formula & symmetry & system & method & remark & result & observed \\
\hline
BiCs$_{2}$Mg$_{2}$Sb & P4mm & - & RS-DDH & - & calculated smallest direct gap 1.365 eV & - \\
As$_{2}$Se$_{3}$ & P$\bar{3}$m1 & - & r²SCAN+D3(BJ) & - & cell volume per atom 23 Å³ per atom & As2Se3 (P21/c): volume = 25.93 Å³/atom (diffraction) \\
Ag$_{2}$Br$_{6}$PbSn & Cm & (001) biaxial strain, ε = -1% & B1WC & - & calculated energy band gap 3.5 eV & - \\
CaMgS$_{2}$ & R$\bar{3}$m & - & PBEsol & - & a-axis lattice constant 3.828 Å; lattice parameter c 18.71 Å; mass per unit volume 2.695 g/cm3; mean nearest-neighbor separation 2.670 Å; shortest interatomic distance involving Mg 2.633 Å & - \\
PbLaO2Br & I4mm & - & PBEsol & - & elastic modulus C$_{13}$ 17.43 GPa; elastic modulus C$_{33}$ 28.10 GPa; elastic modulus C$_{44}$ 15.35 GPa; Poisson's ratio from the Hill-averaged bulk and shear moduli 0.238; aggregate compressional wave velocity V$_{P}$ 3.010 km/s; transverse sound velocity v$_{t}$ of the polycrystalline aggregate 1.764 km/s & - \\
ordered ZnSe$_{0.5}$Te$_{0.5}$ & P$\bar{4}$m2 & +0.5% axial strain in the [001] direction & r²SCAN & - & cell volume per atom 26 Å³ per atom & - \\
CuSbSnTe & R3m & - & PBEsol & - & formation energy 0.0 eV per atom & - \\
CuInSn & P4$_{2}$/mmc & - & HSE06 & doubtful: it includes the strain energy of another functional's geometry & total-energy difference E − E_F$\bar{4}$3m 10.52 meV per atom & - \\
GeO$_{4}$V & I$\bar{4}$ & -3% axial strain in the [001] direction & r²SCAN & - & lowest ω$_{opt}$(Γ) (< 0 if imaginary) 134.0 1/cm & - \\
HfS$_{3}$Se$_{3}$Sn$_{2}$ & P3m1 & - & PET-OMat-S+D3(BJ) (machine-learned potential) & - & cell volume per atom 24 Å³ per atom & - \\
Ag$_{2}$AlBS$_{4}$ & I$\bar{4}$ & (001) biaxial strain, ε = -1.5% & mTASK & - & calculated smallest direct gap 3.795 eV & - \\
Ni$_{5}$Re & Cmmm & - & PBEsol+DMFT & - & calculated energy band gap 0.0 eV & - \\
S$_{2}$Se$_{2}$SnZn$_{2}$ & C2 & - & r²SCAN & - & hole effective mass (harmonic mean over directions) 0.402 m₀; highest Γ-point phonon frequency of the simulation cell 334.5 1/cm; alloy formation enthalpy from the I$\bar{4}$2m parent compounds Zn$_{2}$SnSe$_{4}$ and Zn$_{2}$SnS$_{4}$ 3.917 meV per atom & - \\
Nb4TaMo3 & P4/mmm & - & PET-MAD-S 1.6 (machine-learned potential) & - & lowest ω$_{opt}$(Γ) (< 0 if imaginary) 56.41 1/cm & - \\
InLiO$_{2}$ & R$\bar{3}$m & - & LAK & - & formation energy -2.0 eV per atom & - \\
SrNi4O8 & R-3m & - & PBEsol & - & lowest ω$_{opt}$(Γ) (< 0 if imaginary) 89.15 1/cm & - \\